B20 NiSi (P213) / DFT-PBEsol / density of electronic states g(E) within roughly 0.2 eV on either side of the Fermi level 0.341 states/eV per atom
In2SeS (R3m), sheet, 2 layers / PBE+D3(BJ) (remark: doubtful) / ionisation energy 6.02 eV
monoclinic Bi3SbS2Te4 (Cm), (0 1 0) surface plane, 6.3 Å film / PBE+D4 (remark: doubtful: it includes the strain energy of another functional's geometry) / γ_surf 0.59 J/m2
monoclinic TiVSi4 (P2/c), neutral missing titanium atom (Va_Ti), 24-atom cell, from the pure elements / DFT (LDA) / ΔE_f 3.43 eV
trigonal SnSi2CGe2 (P3m1), (11-20) surface plane, 7.6 Å film / PBEsol+D3(BJ) (remark: doubtful: the gap is so narrow that the bands may be crossed or inverted) / theoretical minimum direct band gap 0.097 eV
AuGa, (001) film, about 10 Å thick, with Sn for the outermost Ga / revPBE (remark: doubtful) / work function 4.11 eV
monoclinic SnSSe (C2/m), isolated sheet, 3 layers / r2SCAN+D3(BJ) / ionisation energy 6.46 eV
tetragonal strontium hydride bromide (P4/nmm), sulfur substitutional on bromine (S_Br), 1 in 16 / RPBE (remark: doubtful: it includes the strain energy of another functional's geometry) / substitution energy 2.29 eV
tetragonal zirconium silicate (I-4m2), (1 0 0) surface plane, 3.7 Å film / HSE06@PBE / ionisation energy 8.59 eV
cubic Ga3BP4 (P-43m) / DFT (LDA) (remark: doubtful: it includes the strain energy of another functional's geometry) / mixing enthalpy with respect to F-43m GaP and F-43m BP 131.4 meV atom⁻¹
Ge2PBr, isolated sheet / DFT-HSE06 / theoretical largest gap near E_F 1.748 eV / theoretical HOMO-LUMO gap 1.748 eV
monoclinic HfSnSe4 (C2/m), isolated sheet, 2 layers / PBE+D3(BJ) / work function 5.83 eV
alpha-germanium selenide (Pnma), isolated sheet, 2 layers / DFT (LDA) / EA 3.85 eV; vs experiment: GeSe (Pnma): electron affinity 4.27 eV (ionisation energy less the band gap)
rhombohedral ordered PbS0.5Se0.5 (R-3m), (11-20) surface plane, 4.3 Å film / DFT-HSE06 / theoretical energy gap 2.33 eV; vs experiment: bulk PbS0.5Se0.5 (alloy, Fm-3m): band gap 0.33 eV (300 K)
monoclinic TiIrSi2 (P21/m), (0 1 0) surface plane, 4.0 Å film / DFT-PBEsol / average distance from each atom to its closest neighbor 2.490 Å / film thickness t from the outermost nuclear positions 2.622 Å / shortest nearest-neighbor distance 2.440 Å
cubic RbKTiCl6 (F-43m), antimony substitutional on titanium (Sb_Ti), 1 in 4 / WC / M_tot per cell 1 Bohr magnetons / largest local spin magnetic moment μ_spin 0.197 Bohr magnetons